DFT results

Crystal; Space group; Theory; Volume per atom [Å^3/atom]; observed
Hf2SnS6; P-31m; HSE06+D3; 23.2; -
Zr4Ta4Rh; I4/mmm; r2SCAN; 19.2; -
InAl3P2Sb2; Cm; PET-MAD-S 1.6 (machine-learned potential); 26.1; -
lithium zirconate; Cmmm; SevenNet-0+D3(BJ) (machine-learned potential); 10.8; -
TiCoIr; Imma; r2SCAN; 13.8; -
NbNi3; Fmmm; MACE-MPA-0 (machine-learned potential); 12.6; NbNi3 (Pmmn): volume = 12.32 Å³/atom (diffraction)
Cd8TeSe4S3; Cm; r2SCAN; 28.3; -
Hf2Ni2Sn; P42/mnm; r2SCAN; 16.6; -
Y2Pd2Au; P4/mbm; PET-OMAD-S (machine-learned potential); 20.3; -
Cs2InCl5; I4mm; PBEsol; 35.1; -
RaAlSiH; P3m1; HSE06; 22.3; -
Mg2Pb3S4Se; R-3m; PBEsol; 22.9; -
PtAu4Ag; Cmc21; PET-OMAD-S (machine-learned potential); 16.5; -
Co4NiAl3; R3m; PBEsol; 11.8; -
Y3CoTe; P21/m; PBEsol; 24.8; -
NbAgGe2; P4/nmm; PBEsol; 16.4; -
fluorite-type radium fluoride; -; PET-MAD-S 1.6+D3(BJ) (machine-learned potential); 22.3; volume = 21.52 Å³/atom (diffraction)
Pd2PtAl; P4/mmm; WC; 14.5; -
In3P2As; Pmn21; r2SCAN; 26.6; -
LiH4PCO3; P21/c; MACE-MPA-0+D3(BJ) (machine-learned potential); 10.2; volume = 9.95 Å³/atom (85 K, diffraction)
Sr4RhAu; P4/mmm; r2SCAN; 34.4; -
La6Co2N; C2/m; PBEsol; 27.5; -
NaLiRa2Ag2As4; C222; PBEsol; 23.6; -
Mg4Cd4S4Te3Se; I4/mmm; HSE06; 22.7; -